Computed values

InGaSb4 in C2/m by r2SCAN+rVV10 => D$_{calc}$ 6.00 g/cm³, decomposition energy (negative if stable) 37 meV per atom, cohesive energy 2.91 eV per atom, total DOS at the Fermi energy 0.10 per eV per atom
monoclinic ZrHPO$_{4}$F$_{2}$ in P2 by r2SCAN+rVV10 => bulk modulus 46 GPa
Pd6Hg9ZnTe2 in P-4m2 by r2SCAN+rVV10 => net spin moment 0.0 μ_B/atom
Fe7Al8 in P4/mmm by r2SCAN => maximum on-site magnetic moment 2.27 Bohr magnetons, volume magnetization μ$_{0M}$ 0.09 T, absolute value of the spin polarization at E$_{F}$ 3 %
rhombohedral HgCs$_{2}$P in R$\bar{3}$m by r2SCAN+rVV10 => D$_{calc}$ 5.31 g/cm³, decomposition energy (negative if stable) 24 meV per atom, cohesive energy 1.90 eV per atom
monoclinic VMgBaF$_{6}$ in C2/c by r2SCAN+U => ΔH$_{f}$ -3.7 eV per atom
La2MgMn2P2N2 in I4/mmm by r2SCAN => ΔH$_{f}$ -1.2 eV per atom
monoclinic Re$_{4}$La$_{2}$SrO$_{12}$ in Pm by r2SCANh => ΔH$_{f}$ -2.3 eV per atom
InGaS3 in Cc, (201) surface by r2SCAN+rVV10 => surface energy γ 0.5 J m-2
beta-molybdenum digermanide, spin-paired calculation by r2SCAN+rVV10 => mean atomic volume 15 Å³/atom; vs expt.: MoGe2 (Pnma): volume = 15.65 Å³/atom (diffraction)
orthorhombic Sn$_{3}$Ga$_{2}$Sr in Pnma by r2SCAN => D$_{calc}$ 5.82 g/cm³, decomposition energy (negative if stable) -2 meV per atom, cohesive energy 3.23 eV per atom, total DOS at the Fermi energy 0.01 per eV per atom
Rh2Si in Pnma by r2SCAN => mean atomic volume 13 Å³/atom
Mn3CTe in P-4m2 by r2SCAN => D$_{calc}$ 6.51 g/cm³, decomposition energy (negative if stable) 219 meV per atom, cohesive energy 3.98 eV per atom, total DOS at the Fermi energy 0.24 per eV per atom
rhombohedral Cs$_{2}$Os$_{2}$O$_{11}$P$_{2}$ in R32 by HSE06 => calculated E$_{gap}$ 2.2 eV
monoclinic FeY$_{2}$S$_{5}$ in P2$_{1}$/c by r2SCAN+rVV10 => maximum on-site magnetic moment 3.34 Bohr magnetons, volume magnetization μ$_{0M}$ 0.00 T, energy gain of the FM state over the most stable alternative spin configuration -525 meV per magnetic atom
tetragonal Cu$_{3}$YSb$_{3}$ in P4/nmm by r2SCAN+rVV10 => net spin moment 0.0 μ_B/atom
trigonal Rh$_{2}$Ni$_{2}$O$_{5}$ in P321 by r2SCAN+U => net spin moment 0.0 μ_B/atom
Al3CrO6 in R32 by r2SCAN+U => net spin moment 0.0 μ_B/atom
MoSi2-type Al$_{2}$Fe in I4/mmm, double counting: fixed, bands: r2scan, kelvin: 600 by r2SCAN+DMFT at 600 K with a fixed double counting, paramagnetic => paramagnetic DMFT band gap 0.0 eV, long-time local moment from DMFT 0.00 Bohr magnetons, largest instantaneous local magnetic moment along one axis from DMFT 1.54 Bohr magnetons
orthorhombic Os$_{2}$RaO$_{6}$ in P2$_{1}$2$_{1}$2$_{1}$ by HSE06 => calculated smallest direct gap 1.90 eV
orthorhombic ZnPdNa in Amm2 by r2SCAN => D$_{calc}$ 4.99 g/cm³, decomposition energy (negative if stable) 24 meV per atom, cohesive energy 2.59 eV per atom, total DOS at the Fermi energy 0.28 per eV per atom
Cd3IrO6 in Ia-3 by HSE06 => calculated E$_{gap}$ 1.4 eV
monoclinic CaLi$_{4}$TeI$_{4}$ in C2/m by r2SCAN => D$_{calc}$ 3.46 g/cm³, decomposition energy (negative if stable) 70 meV per atom, cohesive energy 3.00 eV per atom
monoclinic GaNi$_{3}$FeGe$_{3}$ in Pm by PBEsol => maximum on-site magnetic moment 0.91 Bohr magnetons, volume magnetization μ$_{0M}$ 0.00 T, absolute value of the spin polarization at E$_{F}$ 0.00 %, energy gain of the FM state over the most stable alternative spin configuration -5 meV per magnetic atom